First-principles data

hexagonal LuGaO3 [P63/mmc, hexagonal], (0001) plane strained biaxially by +1% / LDA / calculated E_g 2.33 eV
orthorhombic Ge2Si [Imm2, orthorhombic] / HSE06 / calculated E_g 1.09 eV
NbRuCN [P3m1] / WC / calculated E_g 0.00 eV
monoclinic MgZnSi2O6 [C2/c, monoclinic], shear strain of +1.5% between the [100] and [010] directions / r2SCAN (remark: doubtful: the cell may not be fully relaxed) / calculated E_g 4.68 eV
orthorhombic TaW4Ru3 [Cmmm, orthorhombic], using the TaW4Mo3 cell parameters / r2SCAN / calculated E_g 0.00 eV
tetragonal SrSe2 [I4/mcm, tetragonal], using the SrS2 cell parameters / WC / calculated E_g 0.26 eV
tetragonal CuI [P4/nmm, tetragonal] / LDA / calculated E_g 1.75 eV; vs observed: CuI (F-43m): band gap = 2.95 eV
tetragonal Ca3NiReSe7 [I4mm, tetragonal] / LDA / calculated E_g 0.00 eV
hexagonal Na3Sb [P63/mmc, hexagonal], using the Na3As cell parameters / PBE / calculated E_g 0.85 eV; vs observed: unstrained Na3Sb (α, P63/mmc): band gap = 1.1 eV
Zr2CAl MAX phase [P63/mmc, hexagonal], using the Zr2CSn cell parameters / SCAN / calculated E_g 0.00 eV
hexagonal La2O2S [P-3m1, trigonal] / GW (G0W0 from PBE) / calculated E_g 4.58 eV
RbLiTa2O6 [Fm-3m], on the lattice of CsLiTa2O6 / PBE / calculated E_g 1.98 eV